compound & symmetry & case & experiment & functional & remark & result \\
\hline
orthorhombic BiNaSe$_2$ & Imma & - & - & PBE & - & heat of formation -0.67 eV/atom \\
alpha-MnTe & P6$_3$/mmc & +1% [1$\bar{1}$00] uniaxial strain & unstrained MnTe (NiAs type, P63/mmc): ordered moment = 5 μB (for Mn) & PBEsol & - & mean Fermi velocity ⟨v$_F$⟩ 2.918 10⁵ m/s; largest on-site spin moment 3.937 Bohr magnetons \\
cubic GaLi$_3$ & Fm$\bar{3}$m & - & - & LDA & - & near-Fermi-level density of states (DOS, window half-width ≈ 0.2 eV) 0.408 states/eV per atom; mean Fermi velocity ⟨v$_F$⟩ 7.915 10⁵ m/s \\
orthorhombic AuBi$_2$Sb$_2$ & Aea2 & - & - & MACE-MPA-0 (machine-learned potential) & - & heat of formation 0.05 eV/atom \\
CsVBr3 & P63/mmc & +4.5% biaxial strain in the (10-10) plane & unstrained CsVBr3 (P63/mmc): volume = 31.36 Å³/atom (diffraction) & PBEsol & not the ground state & atomic volume 32.8 Å³ per atom \\
orthorhombic ordered In$_{0.4}$Ga$_{0.4}$Al$_{0.2}$Sb & F222 & - & - & PBEsol0 & doubtful: it includes the strain energy of another functional's geometry & ΔE relative to the C2 configuration -2.093 meV atom⁻¹ \\
tetragonal Al$_2$LaLuO$_6$ & I$\bar{4}$2m & -1% [110] uniaxial strain & - & r2SCAN0+D4 & - & computed smallest direct gap 6.424 eV \\
AlC$_2$Ta$_3$ MAX phase & - & uniaxial strain ∥ [0001]: +2%, transverse dimensions constant & - & r2SCAN & - & computed energy band gap 0.00 eV \\
trigonal Ag$_2$Pb$_3$ & P$\bar{3}$m1 & - & - & PET-OMat-S (machine-learned potential) & - & compression modulus 44 GPa \\
monoclinic SSeTeZn$_3$ & Cm & -2.4% [010] uniaxial strain & - & MACE-MPA-0 (machine-learned potential) & - & strain energy per atom 3.023 meV atom⁻¹; applied uniaxial stress (σ > 0 for tension) -1.674 GPa \\
monoclinic O$_6$PtSeSr$_2$ & C2/m & - & - & PBEsol & - & heat of formation -1.65 eV/atom \\
trigonal ReWS3Se & P3m1 & - & - & PBE & - & near-Fermi-level density of states (DOS, window half-width ≈ 0.2 eV) 0.462 states/eV per atom; spin polarization ratio near the Fermi energy 19.32 %; largest on-site spin moment 0.446 Bohr magnetons \\
hexagonal PZnZr & P$\bar{6}$2m & - & - & PBE & - & atomic volume 16.2 Å³ per atom \\
monoclinic ordered CuAlSe$_{1.5}$Te$_{0.5}$ & C2 & - & - & PBE & - & lattice parameter a 12.71 angstrom; b-axis length 5.766 angstrom; unit-cell edge length c 5.773 angstrom; mass density 4.777 g/cm3; mean nearest-neighbour distance 2.460 angstrom; angle between the a and c axes of the conventional cell 116.3 deg \\
zinc-blende ZnS & F-43m & +2% biaxial strain in the (111) plane & unstrained ZnS (sphalerite, F-43m): refractive index = 2.368 (visible); unstrained ZnS (zincblende, F-43m): electronic permittivity = 5.07 & PBE & - & softest optical mode frequency at q = 0 (negative if unstable) 242.1 cm-1; mean high-frequency relative permittivity 5.965; direction-averaged n(0) 2.442 \\
monoclinic ordered IrSi$_{0.25}$Ge$_{0.75}$ & Pm & in the unit cell of Ni$_4$SiGe$_3$ & - & LDA & - & near-Fermi-level density of states (DOS, window half-width ≈ 0.2 eV) 0.481 states/eV per atom \\
orthorhombic Co$_2$Fe$_3$Ni & Cmmm & - & - & MACE-MPA-0 (machine-learned potential) & - & softest optical mode frequency at q = 0 (negative if unstable) 90.86 cm-1 \\
HfSe$_2$ & - & 2D slab, in the unit cell of HfS$_2$ & - & HSE06 & - & computed energy band gap 0.84 eV \\
tetragonal CN$_4$V$_5$ & I4/m & - & - & PET-OMat-S (machine-learned potential) & - & atomic volume 8.8 Å³ per atom \\
AlSn & C2/m & - & - & r2SCAN & - & computed energy band gap 0.00 eV \\
trigonal Al$_4$In$_2$N$_3$Sb$_3$ & P3m1 & - & - & r2SCAN+rVV10 & - & mass density 5.534 g/cm3; mean nearest-neighbour distance 2.280 angstrom; lattice parameter a 3.236 angstrom; unit-cell edge length c 24.64 angstrom; mean first-shell distance ⟨R⟩ for the In site 2.201 angstrom \\
Mn$_2$Ti Laves phase & - & uniaxial strain ∥ [1$\bar{1}$00]: +3%, transverse dimensions constant & - & PBEsol & - & mean nearest-neighbour distance 2.449 angstrom; minimum first-shell coordination distance d$_{min}$ of Ti 2.742 angstrom; largest Ti–ligand distance in the first coordination shell 2.925 angstrom \\
rhombohedral HfO$_3$Zn & R32 & +2.25% [0001] uniaxial strain & - & PBEsol & - & hole eff. mass (directional harmonic avg.) 1.642 m_e; strain energy per atom 3.238 meV atom⁻¹; applied uniaxial stress (σ > 0 for tension) 4.185 GPa \\
cubic Sb & Fm$\bar{3}$m & - & - & PBE & - & near-Fermi-level density of states (DOS, window half-width ≈ 0.2 eV) 0.719 states/eV per atom; mean Fermi velocity ⟨v$_F$⟩ 13.43 10⁵ m/s \\
orthorhombic ordered Sn$_{0.5}$Si$_{0.5}$O$_2$ & Cmmm & - & - & PBE & - & softest optical mode frequency at q = 0 (negative if unstable) 142.2 cm-1; mean high-frequency relative permittivity 4.155 \\
rhombohedral Al$_2$BaO$_6$Zr & R32 & - & - & rigid-ion Morse (force field) & without LO-TO splitting & highest optical phonon frequency at Γ 866 cm-1 \\
tetragonal CoNiRu & I4mm & - & - & PBEsol & doubtful & largest on-site spin moment 0.780 Bohr magnetons \\
monoclinic ordered ZrGe$_{0.5}$Si$_{1.5}$ & C2 & - & - & MS2 & - & near-Fermi-level density of states (DOS, window half-width ≈ 0.2 eV) 0.321 states/eV per atom \\
cubic HfS$_2$ & Pa$\bar{3}$ & - & HfS2 (1T octahedral layered, P-3m1): band gap = 1.96 eV & LDA & - & computed energy band gap 0.37 eV \\
trigonal AsGa$_2$N & P3m1 & strained +1.5% in shear between [11$\bar{2}$0] and [1$\bar{1}$00] & - & PBE & - & mean nearest-neighbour distance 2.137 angstrom; minimum first-shell coordination distance d$_{min}$ of Ga 1.964 angstrom; largest Ga–ligand distance in the first coordination shell 2.447 angstrom \\
tetragonal ordered Si$_{2.5}$Ge$_{1.5}$C & I$\bar{4}$m2 & - & - & PBE & - & atomic volume 16.6 Å³ per atom \\
Ta4Si3Ge & Pmmm & - & - & PBE & - & heat of formation -0.18 eV/atom \\